First-principles data

Formula; Space group; System; Method; Mean atomic volume [Å^3/atom]; experiment
C14 ErMg2; -; -; DFT-PBEsol; 26.1; volume 25.20 Å³/atom (diffraction)
GdPd4As6; C2/c; -; PBE+U; 20.0; -
TaGe; F-43m; -; rev-vdW-DF2; 25.0; -
PbGeSi14; P-42m; +2% biaxial strain in the (100) plane; PET-MAD-S 1.6 (machine-learned potential); 21.8; -